DFT results

diamond cubic Si (space group Fd-3m), (001) surface, 10.9 Å film, hydrogen-capped
functional: LDA
ionization potential: 5.1 eV

NbGa3 (space group I4/mmm)
functional: PBEsol
density of states within about 0.2 eV of the Fermi level: 0.156 states/eV per atom

orthorhombic TiSi (space group Cmmm), (010)-oriented surface, film thickness 4.2 Å
functional: PET-OMat-S (machine-learned potential)
surface energy: 1.0 J/m²

rhombohedral Bi2Te3 (space group R-3m), two-dimensional crystal, 2 layers thick
functional: r²SCAN+D4
electron affinity: 4.3 eV
lab value: Bi2Te3 (R-3m): electron affinity = 5.2 eV

Mo4TeS3Se4, two-dimensional crystal
functional: PBEsol
remark: doubtful
electron affinity: 3.7 eV

zinc-blende AlAs, (110)-oriented surface, film thickness 6.1 Å
functional: PBE
mean distance to the nearest neighbour: 2.468 Å
distance between the film's outermost nuclei: 4.506 Å
shortest distance between two atoms: 2.453 Å

Sb4As3Br3 (space group C2/m), sheet, 2 layers
functional: PBE+D3(BJ)
cleavage energy: 0.4 J/m²

monoclinic MoSTe (space group Cm), neutral vacancy on the sulfur sublattice (V_S) (site 3 of 3), simulation box of 27 atoms
functional: PBE0@PBE
computed widest gap near the Fermi level: 1.494 eV
computed gap between filled and empty levels: 1.494 eV

InScZnO4 (space group R3m), (11-20) surface, 8.5 Å film
functional: PBE
remark: doubtful: it includes the strain energy of another functional's geometry
surface energy: 1.1 J/m²

YNbO4 (space group P21)
functional: PBE
lattice constant a: 5.243 Å
lattice constant b: 5.222 Å
lattice constant c: 5.427 Å

SiGe3O8 (space group C2)
functional: PBEsol
highest zone-centre vibration of the computed cell: 1045 cm⁻¹
energy of mixing from SiO2 and GeO2 in the P41212 structure: 7.208 meV/atom

SnSiGe2 (space group Cm)
functional: LDA
computed band gap: 0.2 eV

trigonal MgSiN2 (space group P3m1)
functional: r2SCAN
computed band gap: 2.2 eV
lab value: MgSiN2 (wurtzite-type superstructure, orthorhombic, Pna21): band gap = 5.6 eV (powder, X-ray absorption and emission spectroscopy)

monoclinic Al6P2As3Sb (space group Cm)
functional: r2SCAN
lattice constant a: 6.952 Å
lattice constant b: 12.04 Å
lattice constant c: 6.607 Å
density: 3.425 g/cm³
mean distance to the nearest neighbour: 2.429 Å
β of the conventional cell: 90.00 °

body-centered cubic Ta
functional: PET-OMAD-S (machine-learned potential)
longitudinal speed of sound in a polycrystal: 3.528 km/s
transverse speed of sound in a polycrystal: 1.230 km/s
elastic Debye temperature: 159.9 K
lab value: longitudinal speed of sound = 4.16 km/s (300 K, Hill average of single-crystal elastic constants), transverse speed of sound = 2.031 km/s (298 K, quasi-isotropic), Debye temperature = 240 K (compiled low-temperature limit)

α-MoO3 (space group Pnma), sheet, 1 layer
functional: rev-vdW-DF2
ionization potential: 8.7 eV
lab value: MoO3 (Pnma): ionisation energy = 9.5 eV